Calculated properties

## trigonal Y2In2SeS3 in P3m1
r²SCAN+rVV10 results
valence-band hole effective mass within the ab plane: 0.52 mₑ
hole eff. mass (c direction): 0.18 mₑ

## trigonal tribarium diarsenide (Ba3As2) in P-3m1
r²SCAN+rVV10 results
electron effective mass mn* (density of states): 0.62 mₑ
effective conduction band density of states (300 K): 1.2e+19 cm^-3
energy offset of the second conduction band from the first: 1.56 eV
effective hole mass: 0.49 mₑ
DOS effective mass m*_DOS (holes): 0.64 mₑ
effective density of states in the valence band at 300 K: 1.3e+19 cm^-3

## Sr3LaZnRuO8 in Amm2
r2SCAN meta-GGA results
b-axis hole mass mh,b: 2.1 mₑ
hole eff. mass (c direction): 2.5 mₑ
hole effective mass along a: 5.9 mₑ

## monoclinic CH6MnN10 in P21/c
r²SCAN+rVV10 results
average volume per atom: 10.6 Å³/atom
experiment: volume 11.11 Å³/atom (200 K, diffraction)

## monoclinic Na3In2RhO6 in C2/m
r2SCAN meta-GGA results
mean Bader charge on sodium atoms: 0.87 e
mean Bader charge on indium atoms: 1.87 e
mean Bader charge on rhodium atoms: 1.27 e
mean Bader charge on oxygen atoms: -1.27 e

## ScMoO4F in C2/m
r2SCAN meta-GGA results
inverse volume compressibility: 19.8 GPa

## trigonal RbMgNpBr6 in P-31c
r²SCAN+U results
mean Bader charge on rubidium atoms: 0.88 e
mean Bader charge on magnesium atoms: 1.72 e
mean Bader charge on neptunium atoms: 2.01 e
mean Bader charge on bromine atoms: -0.77 e

## hexagonal CaMgNi in P-62m
r2SCAN meta-GGA results
spectral extent of optical hyperbolicity: 0.00 eV
average interband dielectric loss factor ε″ over the 800–2500 nm band: 42